MnCoB [Pmma]; r²SCAN; maximum atomic magnetic moment μ_max: 2.95 μB; magnetization: 1.65 T; Fermi-level spin polarization magnitude: 37 %; energy of the lowest non-ferromagnetic order relative to the ferromagnetic state: 65 meV per magnetic atom
Cu2 O4 Ti1 [C2/c, monoclinic]; r²SCAN; maximum atomic magnetic moment μ_max: 0.65 μB; magnetization: 0.00 T; energy of the lowest non-ferromagnetic order relative to the ferromagnetic state: -3 meV per magnetic atom
Lu1 Ni1 O3 [Cmc2₁, orthorhombic]; r²SCAN; maximum atomic magnetic moment μ_max: 0.89 μB; magnetization: 0.00 T; energy of the lowest non-ferromagnetic order relative to the ferromagnetic state: -40 meV per magnetic atom [experiment: Lu1 Ni1 O3 (monoclinic P21/n, P21/c): ordered moment = 1.4 μB (for Ni, larger-moment Ni site, charge-ordered)]
Bi2CrS4 [Pm]; r2SCAN+rVV10 (remark: the magnetic order is undecided); maximum atomic magnetic moment μ_max: 2.76 μB; magnetization: 0.08 T; Fermi-level spin polarization magnitude: 1 %; energy of the lowest non-ferromagnetic order relative to the ferromagnetic state: -3 meV per magnetic atom
Al3 As2 Fe1 Ni2 [Pc, monoclinic]; r²SCAN; maximum atomic magnetic moment μ_max: 3.17 μB; magnetization: 0.00 T; Fermi-level spin polarization magnitude: 0.00 %; energy of the lowest non-ferromagnetic order relative to the ferromagnetic state: -200 meV per magnetic atom
O5 Pd2 Ti1 Tl1 [Cmmm, orthorhombic]; r²SCAN (remark: the magnetic order is undecided); maximum atomic magnetic moment μ_max: 0.11 μB; magnetization: 0.01 T; Fermi-level spin polarization magnitude: 10 %; energy of the lowest non-ferromagnetic order relative to the ferromagnetic state: 0.0 meV per magnetic atom
LiMn2GaGe2 [P4mm]; r²SCAN; maximum atomic magnetic moment μ_max: 3.52 μB; magnetization: 0.00 T; Fermi-level spin polarization magnitude: 0.00 %; energy of the lowest non-ferromagnetic order relative to the ferromagnetic state: -92 meV per magnetic atom
Cr1 N5 P2 [P2₁/c, monoclinic]; HSE06+D3; maximum atomic magnetic moment μ_max: 2.87 μB; magnetization: 0.00 T
B48 Mn3 Si8 Ti1 [P1, triclinic]; r²SCAN; maximum atomic magnetic moment μ_max: 3.94 μB; magnetization: 0.00 T; energy of the lowest non-ferromagnetic order relative to the ferromagnetic state: -23 meV per magnetic atom
Fe3 I4 Te1 [P2₁3, cubic]; r2SCAN+U+rVV10 (remark: the magnetic order is undecided); maximum atomic magnetic moment μ_max: 3.57 μB; magnetization: 0.00 T; energy of the lowest non-ferromagnetic order relative to the ferromagnetic state: -35 meV per magnetic atom
Mn1 Nb1 P1 [Pnma, orthorhombic]; PBEsol (remark: the magnetic order is undecided); maximum atomic magnetic moment μ_max: 0.90 μB; magnetization: 0.28 T; Fermi-level spin polarization magnitude: 59 %; energy of the lowest non-ferromagnetic order relative to the ferromagnetic state: 3 meV per magnetic atom [experiment: ordered moment = 1.2 μB (for Mn)]
N12 Nb8 V3 [P3̄1m, trigonal]; r²SCAN; maximum atomic magnetic moment μ_max: 1.52 μB; magnetization: 0.00 T; Fermi-level spin polarization magnitude: 0.00 %; energy of the lowest non-ferromagnetic order relative to the ferromagnetic state: -92.7 meV per magnetic atom
Mn3 Nb12 Sn1 [Fm3̄, cubic]; r²SCAN; maximum atomic magnetic moment μ_max: 3.39 μB; magnetization: 0.18 T; Fermi-level spin polarization magnitude: 20 %; energy of the lowest non-ferromagnetic order relative to the ferromagnetic state: 73 meV per magnetic atom
NiAs-type FeSb [P6₃/mmc, hexagonal]; r²SCAN; maximum atomic magnetic moment μ_max: 2.51 μB; magnetization: 0.00 T; Fermi-level spin polarization magnitude: 0.00 %; energy of the lowest non-ferromagnetic order relative to the ferromagnetic state: -65.4 meV per magnetic atom
La12Fe6Sn [Im-3]; PBEsol; maximum atomic magnetic moment μ_max: 1.26 μB; magnetization: 0.05 T; Fermi-level spin polarization magnitude: 19 %; energy of the lowest non-ferromagnetic order relative to the ferromagnetic state: -6 meV per magnetic atom
B1 Bi1 Cr1 P1 Te6 [P1̄, triclinic]; r2SCAN+rVV10 (remark: the magnetic order is undecided); maximum atomic magnetic moment μ_max: 3.09 μB
Nb4 Te4 V1 [P2/m, monoclinic]; r²SCAN; maximum atomic magnetic moment μ_max: 1.86 μB; magnetization: 0.00 T; Fermi-level spin polarization magnitude: 0.00 %; energy of the lowest non-ferromagnetic order relative to the ferromagnetic state: -30 meV per magnetic atom
Fe2 O9 W2 [R3̄c, rhombohedral]; r2SCAN+U; maximum atomic magnetic moment μ_max: 3.99 μB; magnetization: 0.00 T; energy of the lowest non-ferromagnetic order relative to the ferromagnetic state: -7 meV per magnetic atom
Cr1 Ge2 V1 [P2₁, monoclinic]; r²SCAN; maximum atomic magnetic moment μ_max: 2.75 μB; magnetization: 0.00 T; Fermi-level spin polarization magnitude: 0.00 %
Ca1 Fe1 O4 Ru1 [Pnma, orthorhombic]; r2SCAN+U; maximum atomic magnetic moment μ_max: 3.63 μB; magnetization: 0.00 T; energy of the lowest non-ferromagnetic order relative to the ferromagnetic state: -21.4 meV per magnetic atom
Cs4Mn3(AsF6)F9 [Cmcm]; r2SCAN+U; maximum atomic magnetic moment μ_max: 4.24 μB; magnetization: 0.00 T
Mn3 Ni2 Y1 [P6/mmm, hexagonal]; r²SCAN (remark: the magnetic order is undecided); maximum atomic magnetic moment μ_max: 3.72 μB; magnetization: 0.41 T; Fermi-level spin polarization magnitude: 5 %; energy of the lowest non-ferromagnetic order relative to the ferromagnetic state: -58 meV per magnetic atom
MnSi2B2O8 [P21/c]; r2SCAN+U (remark: the magnetic order is undecided); maximum atomic magnetic moment μ_max: 4.30 μB; magnetization: 0.00 T; energy of the lowest non-ferromagnetic order relative to the ferromagnetic state: 0.0 meV per magnetic atom
Sc4V4SnGe3 [Amm2]; r²SCAN (remark: the magnetic order is undecided); maximum atomic magnetic moment μ_max: 0.19 μB; magnetization: 0.00 T; Fermi-level spin polarization magnitude: 0.00 %; energy of the lowest non-ferromagnetic order relative to the ferromagnetic state: -3.3 meV per magnetic atom
La4Cr4O11 [P2/c]; r2SCAN+U; maximum atomic magnetic moment μ_max: 2.67 μB; magnetization: 0.00 T; energy of the lowest non-ferromagnetic order relative to the ferromagnetic state: -170 meV per magnetic atom
Fe2 O3 [P4₁22, tetragonal]; r2SCAN+U; maximum atomic magnetic moment μ_max: 3.95 μB; magnetization: 0.53 T; energy of the lowest non-ferromagnetic order relative to the ferromagnetic state: -271 meV per magnetic atom [experiment: Fe2 O3 (maghemite (gamma)): saturation magnetisation = 0.478 T; Fe2 O3 (α, R-3c): ordered moment = 4.9 μB (for Fe, 4.2 K)]
Cr1 Fe3 O6 [Cm, monoclinic]; r2SCAN+U; maximum atomic magnetic moment μ_max: 3.90 μB; magnetization: 0.21 T; energy of the lowest non-ferromagnetic order relative to the ferromagnetic state: -190 meV per magnetic atom
Be4 Fe1 Nb1 [F4̄3m, cubic]; r²SCAN; maximum atomic magnetic moment μ_max: 1.71 μB; magnetization: 0.00 T; Fermi-level spin polarization magnitude: 0.00 %; energy of the lowest non-ferromagnetic order relative to the ferromagnetic state: -102 meV per magnetic atom
F9 K7 Mg3 Nb2 O12 Os2 [P4/nmm, tetragonal]; r2SCAN+rVV10; maximum atomic magnetic moment μ_max: 1.03 μB; magnetization: 0.00 T; Fermi-level spin polarization magnitude: 0.00 %; energy of the lowest non-ferromagnetic order relative to the ferromagnetic state: -173 meV per magnetic atom
Cs2 Na2 O11 P2 Tc2 [P1̄, triclinic]; HSE06; maximum atomic magnetic moment μ_max: 1.52 μB; magnetization: 0.00 T; energy of the lowest non-ferromagnetic order relative to the ferromagnetic state: -182 meV per magnetic atom
Mn2 P2 Sr1 [P3̄m1, trigonal]; r2SCAN+rVV10; maximum atomic magnetic moment μ_max: 3.85 μB; magnetization: 0.00 T; energy of the lowest non-ferromagnetic order relative to the ferromagnetic state: -387.5 meV per magnetic atom
D019 TiCo₃; r²SCAN; maximum atomic magnetic moment μ_max: 1.44 μB; magnetization: 0.80 T; Fermi-level spin polarization magnitude: 80 %